crystal & space group & system & observed & theory & B_0 [GPa] \\
\hline
CdTiBr6 & R-3, no. 148 & - & - & HSE & 21 \\
In6P4AsSb & P3m1, no. 156 & - & - & GGA-PBEsol & 59 \\
Cd3Mg2STe4 & Imm2, no. 44 & - & - & GGA-PBEsol & 42 \\
CaLaPd6Au4 & Immm, no. 71 & - & - & GGA-PBEsol & 137 \\
TaNb3Rh4In2 & Amm2, no. 38 & - & - & PET-OMat-S (machine-learned potential) & 142 \\
Ca2ZnSnN & P4/mmm & - & - & GGA-PBEsol & 63 \\
MgCdHgZnS4 & Pm, no. 6 & - & - & MACE-MPA-0 (machine-learned potential) & 55 \\
CuAg2C3N3S3 & Cm & - & - & PET-OMAD-S (machine-learned potential) & 38 \\
Hf2ZrS4Se2 & P3m1 & - & - & MACE-MPA-0+D3(BJ) (machine-learned potential) & 40 \\
Zn2SnSe4 & P-42m, no. 111 & - & - & PET-MAD-S 1.6 (machine-learned potential) & 42 \\
ZrCuGa5 & P4/mmm, no. 123 & - & - & GGA-PBEsol & 98 \\
NbV2S3 & R32 & - & - & GGA-PBEsol & 188 \\
V6AlZn & Amm2, no. 38 & - & - & GGA-PBEsol & 175 \\
Ba2LuAsO6 & Fm-3m & - & - & GGA-PBEsol & 155 \\
InGaSTe & Pm, no. 6 & - & - & GGA-PBEsol & 27 \\
Hf2Ti2As & P-3m1, no. 164 & - & - & GGA-PBEsol & 110 \\
ZrRu3Si2 & P6/mmm & - & - & GGA-PBEsol & 227 \\
Ga2ScAsS3 & Cm & - & - & SevenNet-0 (machine-learned potential) & 28 \\
Mg2Pb4TeSSe4 & C2/m & - & - & PET-MAD-S 1.6 (machine-learned potential) & 52 \\
Ag2CdTiSe2Te2 & Fmm2 & - & - & PET-OMAD-S (machine-learned potential) & 49 \\
TiWZn4 & P4/mmm, no. 123 & - & - & GGA-PBEsol & 140 \\
Ga3Al2P3Sb2 & Imm2, no. 44 & - & - & GGA-PBEsol & 70 \\
δ′-NbN & P63/mmc & at 5 GPa & NbN (hexagonal epsilon-NbN, P63/mmc) at ambient pressure: bulk modulus = 360 GPa (powder, synchrotron XRD in diamond-anvil cell) & PET-OMAD-S (machine-learned potential) & 316 \\
Mg6ZrO8 & Fm-3m, no. 225 & - & - & GGA-PBEsol & 132 \\
Sc3CuO6 & P-1, no. 2 & - & - & GGA-PBEsol & 182 \\
Ba5Ga & P4/mmm, no. 123 & - & - & GGA-PBEsol & 11 \\
NiCu2Al & P4/mmm, no. 123 & - & - & SevenNet-l3i5 (machine-learned potential) & 152 \\
HfFeIrAl & F-43m, no. 216 & - & - & GGA-PBEsol & 217 \\
ScHf2B6 & P6/mmm, no. 191 & - & - & PET-OMat-S (machine-learned potential) & 221 \\
Ba3GeO5 & P-43m, no. 215 & - & - & rigid-ion Morse (force field) & 57 \\
Ti5VAl2C4 & P-3m1, no. 164 & - & - & MACE-MPA-0 (machine-learned potential) & 151 \\
MgCdHg3S5 & R3m, no. 160 & - & - & GGA-PBEsol & 60 \\